Simulation summary

With r2SCAN+rVV10, we obtain for CsLiTa2O6 (Pmm2) (remark: doubtful) an effective mass of electrons of 0.64 m_e. Calculations on YbTe (Fm-3m) with MS2 (remark: without LO-TO splitting) yield a maximum zone-center phonon frequency (no LO-TO splitting) of 109 1/cm. Experiment gives it a zone-centre TO phonon of 98 cm⁻¹ (IR). With DFT (r2SCAN), we obtain for copper(II) selenide (P4$_2$/mmc) (remark: without LO-TO splitting) a maximum zone-center phonon frequency (no LO-TO splitting) of 245 1/cm. Measurements on CuSe (hexagonal CuSe, P63/mmc) find a highest zone-centre phonon of 262 cm⁻¹ (powder, micro-Raman spectroscopy). With DFT (PBE), we obtain for Al$_3$As$_2$Sb (Imm2) (shear strain of +1.12% between the [100] and [001] directions) an average nearest-neighbor distance of 2.514 Å, a smallest first-neighbour distance of arsenic of 2.487 Å and a longest As bond length in the first coordination shell of 2.518 Å. With rev-vdW-DF2, we obtain for WSn$_3$S$_3$Se$_5$ (P3m1) a density of 6.034 g/cm^3, an average nearest-neighbor distance of 2.624 Å, a cell parameter a of 3.687 Å, a cell parameter along the c axis of 24.10 Å and a mean W-site bond distance (CN = 6) of 2.557 Å. Calculations on 2H-tungsten ditelluride with rev-vdW-DF2 yield a calculated band-gap energy of 0.78 eV. In experiments on WTe2 (6-layer polytype, Pmn21), the band gap is 0.03 eV (film, doped, 2 layers, 10 K, ARPES). With DFT (PBE), we obtain for Pd4S5F3 (Imm2) (at 12 GPa) a N(E) within ~0.4 eV of E$_F$ of 0.573 states/eV per atom. With DFT (PBEsol), we obtain for HfZr2GeO8 (Pmm2) a cell parameter a of 3.507 Å, a unit cell dimension b of 3.519 Å, a cell parameter along the c axis of 10.50 Å, a density of 7.197 g/cm^3 and an average nearest-neighbor distance of 2.008 Å. Calculations on Mg$_4$SnSiO$_8$ (F-43m) (+1.5% (001) biaxial strain) with DFT (PBE) yield an atomic volume of 10.9 A^3/atom. Calculations on TaMo2 (I4/mmm) with DFT (PBE) yield an atomic volume of 16.5 A^3/atom. With DFT (PBEsol), we obtain for InGa2Sb3 (Imm2) (+2% biaxial strain in the (001) plane, other dimensions held) a total energy per atom referenced to zero strain of 7.483 meV/atom and a mean biaxial stress (tension positive) of 1.959 GPa. Calculations on MnCoNi$_6$ intermetallic (P4/mmm) with DFT (PBE) yield a bulk modulus B$_0$ of 188 GPa. With DFT (PBE), we obtain for lead tin oxide (PbSn$_3$O$_4$) (Cm) a harmonic average of the effective mass of holes over crystal directions of 1.018 m_e. With DFT (PBEsol), we obtain for Ti$_2$Ni$_2$GeSi$_3$ (Pm) (+3% (001) biaxial strain) a N(E) within ~0.2 eV of E$_F$ of 0.658 states/eV per atom. With DFT (PBE), we obtain for strontium ruthenium niobium oxide (Sr$_2$RuNbO$_6$) (P4/mmm) (remark: doubtful) a magnetic moment per atom of 0.11 μB/atom. With DFT (PBE), we obtain for magnesium lead titanium oxide (MgPbTi$_2$O$_6$) (I4mm) an enthalpy of formation of -2.56 eV per atom. With HSE06@PBE, we obtain for AlBN2 (P-6m2) a calculated direct band gap of 3.980 eV. Calculations on HfCo3P2 (P6/mmm) with DFT (PBEsol) yield a N(E) within ~0.2 eV of E$_F$ of 0.884 states/eV per atom, a spin polarization near the Fermi level of 17.69 % and a largest single-site spin moment (m$_{max}$) of 0.154 μ_B. With revPBE, we obtain for PdAl intermetallic (Pm-3m) (lattice fixed to that of NiAl) a N(E) within ~0.2 eV of E$_F$ of 0.279 states/eV per atom and a Fermi velocity averaged over the Fermi surface of 10.96 10⁵ m/s. With DFT (PBE), we obtain for hafnium cobalt nickel silicide (HfCoNiSi$_2$) (I-4m2) (+3.6% (110) biaxial strain) a N(E) within ~0.2 eV of E$_F$ of 0.647 states/eV per atom, a spin polarization near the Fermi level of 1.05 % and a largest single-site spin moment (m$_{max}$) of 0.353 μ_B. Calculations on Ru$_2$GeSi (P2$_1$) with DFT (PBE) yield a bulk modulus B$_0$ of 188 GPa. Calculations on MgLi2 (Fd-3m) (-1% biaxial strain in the (001) plane) with DFT (r2SCAN) (remark: without LO-TO splitting) yield a maximum zone-center phonon frequency (no LO-TO splitting) of 507 1/cm. With r2SCAN+rVV10, we obtain for Sn$_4$SSe$_3$ (Cm) (remark: doubtful: the k-mesh, or the interpolation on it, may be too coarse) a total energy with respect to the Pm-ordered phase of -0.131 meV/atom. With DFT (LDA), we obtain for Cd3ZnSe2Te2 (Cm) an effective mass of electrons of 0.05 m_e. With DFT (r2SCAN), we obtain for bcc nickel a N(E) within ~0.2 eV of E$_F$ of 1.106 states/eV per atom, a Fermi velocity averaged over the Fermi surface of 3.871 10⁵ m/s, a spin polarization near the Fermi level of -71.95 % and a largest single-site spin moment (m$_{max}$) of 0.691 μ_B. Experiment gives Ni (fcc, Fm-3m) an ordered moment of 0.6 μB (for Ni, 0 K, neutron diffraction). With PET-MAD-S 1.6 (machine-learned potential), we obtain for Hf$_6$CN$_5$ (P-3m1) a lowest optical phonon frequency at Γ (imaginary shown as negative) of 66.66 1/cm. Calculations on AgBiSeTe (R3m) (+1.2% biaxial strain in the (11-20) plane) with DFT (PBEsol) yield an atomic volume of 32.1 A^3/atom. With DFT (r2SCAN), we obtain for thortveitite-type indium disilicate an atomic volume of 12.0 A^3/atom. Measurements on it find a volume of 11.89 Å³/atom (300 K, diffraction). Calculations on Ga$_2$TeSe (P-3m1) (uniaxial strain ∥ [1-100]: +0.75%) with MACE-MPA-0+D3(BJ) (machine-learned potential) yield a total energy per atom referenced to zero strain of 0.297 meV/atom and a uniaxial normal stress (compression negative) of 0.466 GPa. With PBE+D3, we obtain for rock-salt cesium fluoride (Fm-3m) a harmonic average of the effective mass of holes over crystal directions of 2.175 m_e. Calculations on In2AlN2Sb (Imm2) with r2SCAN+rVV10 yield a N(E) within ~0.2 eV of E$_F$ of 0.174 states/eV per atom. With DFT (PBEsol), we obtain for hafnium zirconium molybdenum oxide (HfZr$_2$MoO$_8$) (Pmm2) a density of 7.633 g/cm^3, an average nearest-neighbor distance of 2.097 Å, a cell parameter a of 3.548 Å, a unit cell dimension b of 3.549 Å, a cell parameter along the c axis of 10.11 Å and a mean Mo-site bond distance (CN = 4) of 2.085 Å.